Calculated properties

CaZn2 (Imma, No. 74) by r2SCANh => C33 74.6 GPa, C44 23.7 GPa, C66 19.2 GPa
C15 TaCo2 (Fd-3m, No. 227) by optB86b-vdW => atomic volume 12 Å^3/atom [experiment: volume = 12.59 Å³/atom (diffraction)]
NiWO4 (P2/c, No. 13) by GGA-PBE (remark: of the electrons alone, at long wavelengths) => refractive index 2.88, double refraction 0.192
Tl3TaS4 (I-43m, No. 217) by B3LYP => calculated minimum direct band gap 3.62 eV [experiment: band gap = 2.7 eV (optical absorption edge)]
Ca3Cr2Si3O12 (Ia-3d, No. 230) by rVV10 => isotropic shear modulus 86.9 GPa, isotropic Young's modulus 219 GPa, polycrystalline Poisson's ratio ν 0.258, C11 286 GPa, C12 82.7 GPa, C13 82.7 GPa [experiment: shear modulus = 92 GPa (uvarovite, garnet, single crystal, 298 K), C11 = 304 GPa (uvarovite, garnet, single crystal, 298 K), C12 = 91 GPa (uvarovite, garnet, single crystal, 298 K)]
VOCl (Pmmn, No. 59), on the r2SCAN+U+rVV10 structure by r2SCANh => calculated minimum direct band gap 2.36 eV [experiment: band gap = 2.0 eV (orthorhombic layered oxyhalide (FeOCl type), optical absorption)]
YbAgGe (P-62m, No. 189) by PBE+D3 => isotropic shear modulus 37.1 GPa, isotropic Young's modulus 95.9 GPa, polycrystalline Poisson's ratio ν 0.293, C11 116 GPa, C12 47.2 GPa, C13 65.8 GPa [experiment: C11 = 61.8 GPa (hexagonal, single crystal, 4.2 K, zero field, ultrasonic phase comparison)]
beta-MgMoO4 by PBE+U => calculated band gap 3.8 eV [experiment: band gap = 4.97 eV (single crystal, optical absorption edge)]
CrBr3 (R-3, No. 148) by HSE => calculated band gap 3.1 eV [experiment: optical gap = 1.48 eV (1.6 K, photoluminescence)]
NaOsO3 (Pnma) by HSE06, corrected for spin-orbit coupling => ΔH_f -1.3 eV atom⁻¹
orthorhombic Sb2Se3 (Pnma) by PET-MAD, harmonic, on a structure that the potential relaxed and DFT didn't (remark: without LO-TO splitting) => top zone-centre optical mode 222 cm^-1 [experiment: highest zone-centre phonon = 213.3 cm⁻¹ (orthorhombic Pbnm, single crystal, Raman spectroscopy)]
cubic Laves phase LuIr2 by r2SCAN, corrected for spin-orbit coupling => ΔH_f -0.9 eV atom⁻¹
ErPt3 (Pm-3m) by BEEF-vdW => lattice parameter a 4.126 Å [experiment: a = 4.05 Å (ordered Cu3Au type)]
scheelite-type SrWO4 by RPBE => ΔH_f -2.6 eV atom⁻¹ [experiment: formation enthalpy = -1639 kJ/mol (298 K, Barin's thermochemical tables)]
chlorargyrite (AgCl) by GGA-PBE => atomic volume 22 Å^3/atom [experiment: volume = 21.33 Å³/atom (diffraction)]
Ti2GaN MAX phase by vdW-DF3-opt2 => isotropic shear modulus 113 GPa, isotropic Young's modulus 276 GPa, polycrystalline Poisson's ratio ν 0.222, C11 309 GPa, C12 82.7 GPa, C13 104 GPa
Cs2Hg3I8 (Cm, No. 8), on the r2SCAN+rVV10 structure by r2SCAN0 => calculated minimum direct band gap 3.49 eV
MgCu2-type YFe2 by GGA-PBE => local spin moment on Y 0.32 μB
Li2Mo2O5(SeO3)2 (Pmn21) by GGA-PBEsol => lattice parameter a 8.270 Å, b 16.683 Å, lattice constant c 19.269 Å
Hg3Se2Br2 (C2/m, No. 12) by vdW-DF2 => atomic volume 34 Å^3/atom [experiment: volume = 28.79 Å³/atom (diffraction)]
crednerite (CuMnO2) by BLYP => atomic volume 12 Å^3/atom [experiment: volume = 11.38 Å³/atom (diffraction)]
Na2Be4(B2O5)(BO3)2 (P1, No. 1) by optB86b-vdW => lattice parameter a 8.891 Å, b 12.733 Å, lattice constant c 15.314 Å, angle between the b and c axes 89.98 degrees, angle β between lattice vectors a and c 89.99 degrees, γ 69.46 degrees
rutile MnF2, on the r2SCAN+U structure by PBEsol+DMFT at 600 K, paramagnetic => calculated band gap 5.7 eV [experiment: band gap = 9.0 eV (rutile)]
willemite-type Zn2GeO4 by optB86b-vdW => atomic volume 14 Å^3/atom [experiment: volume = 13.41 Å³/atom (diffraction)]